Calculations on ZrCr4N5 (zirconium chromium nitride) [I4/mmm, tetragonal] with LDA yield a D_calc of 6.824 g/cc, a nearest-neighbor distance averaged over all atoms of 1.956 angstrom, a unit-cell edge length a of 2.965 angstrom, a length of lattice vector c of 20.43 angstrom and a Cr-site bond length averaged over the 6 nearest neighbours of 2.067 angstrom.

Calculations on Co3PdPt3 intermetallic [R3, rhombohedral] with PBEsol yield a D_calc of 15.60 g/cc, a nearest-neighbor distance averaged over all atoms of 2.586 angstrom, a unit-cell edge length a of 7.009 angstrom, a length of lattice vector c of 6.519 angstrom and a Pt-site bond length averaged over the 12 nearest neighbours of 2.662 angstrom.

Calculations on RuSn2 intermetallic [I4/mcm, tetragonal] with PBEsol yield a D_calc of 9.768 g/cc, a nearest-neighbor distance averaged over all atoms of 2.774 angstrom, a unit-cell edge length a of 6.351 angstrom, a length of lattice vector c of 5.706 angstrom and a Ru-site bond length averaged over the 10 nearest neighbours of 2.790 angstrom. Experimentally, it has a = 6.389, c = 5.693 Å (diffraction).

With PBEsol, we obtain for rhombohedral As a D_calc of 5.957 g/cc, a nearest-neighbor distance averaged over all atoms of 2.538 angstrom, a unit-cell edge length a of 3.790 angstrom, a length of lattice vector c of 10.07 angstrom and an As-site bond length averaged over the 6 nearest neighbours of 2.776 angstrom. In experiments on As (R-3m), the density is 5.776 g/cm³ (arsenic, 299 K, X-ray density) and a = 3.78, c = 10.59 Å (A7).

With PBEsol, we obtain for CdMgSSe [Pmm2, orthorhombic] a D_calc of 4.077 g/cc, a nearest-neighbor distance averaged over all atoms of 2.503 angstrom, a unit-cell edge length a of 4.161 angstrom, a unit-cell edge length b of 4.167 angstrom, a length of lattice vector c of 5.820 angstrom and a Mg-site bond length averaged over the 4 nearest neighbours of 2.509 angstrom.

Calculations on HgSiCS [P3m1, trigonal] with PBEsol yield a D_calc of 7.227 g/cc, a nearest-neighbor distance averaged over all atoms of 2.070 angstrom, a unit-cell edge length a of 3.329 angstrom, a length of lattice vector c of 6.530 angstrom and a d_avg (Hg site to first-shell neighbours) of 2.177 angstrom.

With PBE+D3(BJ), we obtain for InTe (indium telluride) [P63/mmc, hexagonal] a D_calc of 5.710 g/cc, a nearest-neighbor distance averaged over all atoms of 2.822 angstrom, a unit-cell edge length a of 4.306 angstrom, a length of lattice vector c of 17.56 angstrom and a Te-site bond length averaged over the 3 nearest neighbours of 2.858 angstrom. When InTe (I4/mcm) is measured, the density is 6.29 g/cm³ (298 K).

With r²SCAN, we obtain for Pb2AlBiO6 (lead aluminum bismuth oxide) [Fm-3m, cubic] a D_calc of 9.685 g/cc, a nearest-neighbor distance averaged over all atoms of 2.114 angstrom, a unit-cell edge length a of 7.999 angstrom and a Pb-site bond length averaged over the 12 nearest neighbours of 2.829 angstrom.